Calculated properties

When Zr2CN in Pm is calculated with r2SCAN, the V/N is 12.6 Å3/atom. When Ba2CuTeSe6 in I4/m (at 1.5 GPa) is calculated with PET-OMat-S (machine-learned potential), the V/N is 28.3 Å3/atom. We ran r2SCAN on spinel MgGa2O4 in Fd-3m (at 6 GPa) and found that its V/N is 10.2 Å3/atom. Experimentally, Ag (Fm-3m) at ambient pressure has a volume of 16.87 Å³/atom (diffraction). We ran r2SCAN on Ag (silver) (under 9 GPa) and found that its V/N is 16.1 Å3/atom. We ran PBEsol on InGa5Sb2As4 in Pm and found that its V/N is 25.5 Å3/atom. We ran PET-OMAD-S (machine-learned potential) on WTi4C5 in R-3m (+2% biaxial strain in the (10-10) plane) and found that its V/N is 10.2 Å3/atom. When CoPd in P-6m2 (+1.5% uniaxial strain along [0001]) is calculated with EAM (force field), the V/N is 13.3 Å3/atom. When MgTl2As2 in R-3m is calculated with PBE, the V/N is 27.8 Å3/atom.